According to r²SCAN, CrMn2Rh [P4/mmm] has a net magnetization of 0.97 T and a P(E_F) of 37 %.
According to r²SCAN, AlPtNiLa [R3m] has a Re(ε) at 633 nm of -7.2 and an absorptive part ε_2 of the complex permittivity for 633 nm light of 19.
According to r²SCAN, Zn₂La₄N [C2/m] has an absorption cross section per unit volume of a small sphere in water from 400 to 700 nm of 28 μm²/μm³ and an absorption cross section per unit volume of a small sphere in water from 700 to 1350 nm of 5.1 μm²/μm³.
According to r²SCAN, Ni₃MgSr₂Ge₄ [P4̄m2] has an Im ε_inter at ħω = 3 eV of 6.3 and an Im ε_inter at ħω = 5 eV of 6.7.
At the r2SCAN+rVV10 level, AgRbB₂Cl₈ [R3̄] shows a formation energy of -1.3 eV atom⁻¹.
At the r2SCAN+rVV10 level, HgAgCl [Pmn2₁] shows an electron effective mass along [100] of 0.16 m_e, a m_e*[001] of 0.22 m_e and an electron mass parallel to the b-axis of 0.53 m_e.
At the r2SCAN+U level, Ba5Gd8Co4O21 [I4/m] shows a volume of 15 Å^3/atom. Experiment gives it a volume of 14.65 Å³/atom (298 K, diffraction).
At the r2SCAN+rVV10 level, CaO₂Cl₂ [C2/m] shows an intralayer electron effective mass of 24 m_e, a density of states effective mass for electrons of 19 m_e, a conduction band effective density of states N_c at 300 K of 2.2e+21 cm^-3, an energy separation to the next conduction band of the same spin of 0.00 eV, a hole effective mass of 48 m_e and a hole effective mass parallel to the layers of 32 m_e.